SnGe2Si5 [P-42m]
functional: r2SCAN-L
V/N: 22 Å³ per atom

orthorhombic CuBa2F6 [No. 64]
functional: r2SCAN meta-GGA
V/N: 15 Å³ per atom
measured: volume = 15.09 Å³/atom (diffraction)

monoclinic AuAgN2O6 [No. 3]
functional: SCAN+rVV10
remark: doubtful: it relaxed to a cell whose proportions differ from the given one's by over 8%
V/N: 13 Å³ per atom

tetragonal RuMoV [No. 129]
functional: r2SCAN meta-GGA
V/N: 14 Å³ per atom

orthorhombic Hf4Cu4Ge2Si2BiSb3 [No. 42]
functional: r2SCAN meta-GGA
V/N: 19 Å³ per atom

orthorhombic Cd8PbSnSe2Te8 [No. 65]
functional: PET-MAD-S 1.6 (machine-learned potential)
V/N: 28 Å³ per atom

orthorhombic Sn3ZrO8 [No. 71]
functional: rigid-ion Morse (force field)
V/N: 12 Å³ per atom

TiNbSi [Ima2]
functional: PET-OMat-S (machine-learned potential)
V/N: 16 Å³ per atom